Calculated properties

cubic Ca3GaO (Pm-3m)
functional: PET-OMAD-S (machine-learned potential)
B0: 53 GPa

trigonal SSe5Zn6 (P3m1)
functional: mBEEF
remark: doubtful: it includes the strain energy of another functional's geometry
E_f: -0.75 eV per atom

monoclinic ordered Cs0.4Rb0.6H (C2/m)
functional: DFT (PBEsol)
remark: doubtful
directionally averaged hole effective mass (harmonic mean): 0.991 m₀

tetragonal Na2SnTe4Zn (I-4)
functional: r2SCAN meta-GGA
directionally averaged hole effective mass (harmonic mean): 0.453 m₀

cubic AlZn3 (Pm-3m)
functional: HSE06 hybrid DFT
volume per atom: 15.7 A^3/atom

orthorhombic InVO4 (indium vanadate) (Cmcm), +1.6% uniaxial strain along [100]
functional: DFT-LDA
ΔE vs. the undeformed cell: 1.498 meV/atom
axial stress under uniaxial loading (tensile positive): 2.285 GPa

As4Se5 (P21/m)
functional: PBEsol+D3(BJ)
remark: doubtful: it includes the strain energy of another functional's geometry
E_f: 0.05 eV per atom

rhombohedral Au2PdZn2 (R-3m), at 6 GPa
functional: r2SCAN meta-GGA
volumetric strain: -3.841 %

Te (P3121)
functional: r2SCAN meta-GGA
Voigt–Reuss–Hill shear modulus: 11.31 GPa
Young's modulus (Voigt–Reuss–Hill average): 27.54 GPa
C11: 20.58 GPa
C12: 5.34 GPa
C13: 16.89 GPa
experimental value: shear modulus 16.7 GPa (A8), Young's modulus 41 GPa, C11 32.7 GPa (trigonal, single crystal), C12 8.45 GPa (single crystal), C13 24.9 GPa (trigonal, single crystal, 298 K)

rhombohedral CsK3SSe (R3m)
functional: r2SCAN meta-GGA
static dielectric constant: 6.2

Al2TeSSe (Cc)
functional: DFT (PBEsol)
directionally averaged hole effective mass (harmonic mean): 0.553 m₀
Voigt–Reuss–Hill shear modulus: 14.94 GPa
Young's modulus (Voigt–Reuss–Hill average): 37.02 GPa
Poisson's ratio (Hill): 0.239
polycrystalline P-wave velocity: 3.540 km s⁻¹

trigonal LuO6Y3 (P3m1)
functional: LAK
remark: doubtful: it includes the strain energy of another functional's geometry
E_f: -3.85 eV per atom